NiPd3 (space group Pm-3m) by r2SCAN => DOS within ~0.4 eV of E<sub>F</sub> 1.214 states/eV per atom, spin polarisation near the Fermi level -59.03 %, maximum spin magnetic moment on a single atom 1.071 μ_B
AlGa<sub>2</sub>N<sub>3</sub> (space group Imm2, #44), (100) surface plane, 9.5 Å thick layer by PBE => calculated E<sub>g</sub> 2.0 eV; vs expt.: AlGa2N3 (alloy, P63mc): band gap 4.09 eV (film, photoluminescence peak)
K<sub>4</sub>ZnAs<sub>2</sub> (space group R-3m, #166), (11-20) surface plane, 8.5 Å thick layer by PBEsol => calculated minimum direct band gap 0.269 eV
SnBiSbTe<sub>4</sub> (space group R-3m, #166) by optB86b-vdW => effective mass of electrons 0.13 mₑ
Y<sub>3</sub>In<sub>2</sub>N<sub>5</sub> (space group R-3m, #166), (11-20) surface plane, 5.2 Å thick layer by r2SCAN => calculated minimum direct band gap 0.340 eV
Ti<sub>2</sub>SnN<sub>3</sub>Br (space group P4/mmm, #123), (110) surface plane, 8.6 Å thick layer by PBE (remark: doubtful: it includes the strain energy of another functional's geometry) => surface energy -0.6 J/m2
ordered Ga<sub>0.75</sub>Al<sub>0.25</sub>P<sub>0.25</sub>As<sub>0.75</sub> (space group R3m, #160) by PBEsol => lattice parameter along the a axis 3.966 Å, lattice constant c 38.88 Å, crystallographic density D<sub>x</sub> 4.626 g/cm^3, average nearest-neighbor distance ⟨d<sub>NN</sub>⟩ 2.413 Å, shortest interatomic distance d<sub>min</sub> 2.356 Å
RuCuAl4 (space group R-3m), neutral Cu-on-Ru antisite, 24-atom cell, from the pure elements by r2SCAN => E<sub>form</sub> 0.5 eV
pyrite CuS<sub>2</sub>, Mn<sub>Cu</sub> defect, 1 out of 8 by PBE => DOS within ~0.4 eV of E<sub>F</sub> 0.529 states/eV per atom, spin polarisation near the Fermi level -11.18 %, total spin moment m<sub>s</sub> of the cell 2.563 μ_B, maximum spin magnetic moment on a single atom 2.313 μ_B
CdPb (space group P-6m2), (11-20) surface, 10.2 Å film by WC (remark: doubtful) => DOS within ~0.2 eV of E<sub>F</sub> 0.430 states/eV per atom
PtPdGeSi (space group Pmn21), (100) surface, 5.3 Å film by PET-OMat-S (machine-learned potential) => surface energy 1.1 J/m2
HfZrO4 (space group P21/m), (010) surface, 3.6 Å film by PBE => average nearest-neighbor distance ⟨d<sub>NN</sub>⟩ 1.991 Å, separation of the film's two opposite outermost atomic planes 1.915 Å, shortest interatomic distance d<sub>min</sub> 1.989 Å
Zr3WO8 (space group P-4m2) by LDA => DOS within ~0.4 eV of E<sub>F</sub> 0.291 states/eV per atom
In<sub>2</sub>AlN<sub>3</sub> (space group Imm2, #44), (010) surface plane, 20.3 Å thick layer by PBEsol => calculated E<sub>g</sub> 0.6 eV
ordered CdS<sub>0.6</sub>Se<sub>0.2</sub>Te<sub>0.2</sub> (space group R3m, #160), (11-20) surface plane, 6.4 Å thick layer by PBEsol => electron affinity 4.1 eV
Cd<sub>3</sub>PbS<sub>2</sub>Se<sub>2</sub> (space group I4/mmm, #139) by r2SCAN+rVV10 => calculated E<sub>g</sub> 0.0 eV
Mg2AlIn (space group P2/m), neutral Al interstitial, 32-atom cell by PBE => DOS within ~0.4 eV of E<sub>F</sub> 0.393 states/eV per atom
NbSiC<sub>2</sub> (space group R3m, #160), (11-20) surface plane, 9.6 Å thick layer by LDA => DOS within ~0.2 eV of E<sub>F</sub> 0.341 states/eV per atom
CaBi<sub>2</sub>, thin film exposing the (001) face, ca. 9 Å thick by PBEsol (remark: doubtful) => DOS within ~0.2 eV of E<sub>F</sub> 0.466 states/eV per atom
ordered TiNb<sub>0.5</sub>Ta<sub>0.5</sub>Al<sub>4</sub> (space group Cm, #8) by PET-OMAD-S (machine-learned potential) => cell volume per atom 16 Å3/atom
ZrTi<sub>2</sub>O (space group Cmmm, #65), v<sub>Zr</sub><sup>0</sup> defect (4-fold site), 32-atom host supercell by r2SCAN => DOS within ~0.4 eV of E<sub>F</sub> 0.728 states/eV per atom
zinc-blende GaP, (110) surface plane, 9.6 Å thick layer by PBE0@PBE => electron affinity 3.9 eV; vs expt.: electron affinity 3.45 eV (single crystal, (110) face, cleaved surface, approximate preliminary value, photoemission)
HfZr<sub>2</sub>CN<sub>2</sub> (space group P3m1, #156), S<sub>N</sub> defect (next to 3 Hf and 3 Zr), 12.5% S-doped by PBEsol => DOS within ~0.4 eV of E<sub>F</sub> 0.277 states/eV per atom
2H-MoSe<sub>2</sub> (space group P6<sub>3</sub>/mmc, #194) by PBE0 => calculated largest energy gap near the Fermi level 2.123 eV, calculated electronic gap between occupied and empty levels 2.123 eV; vs expt.: band gap 1.08 eV (2H, 300 K, photocurrent spectroscopy)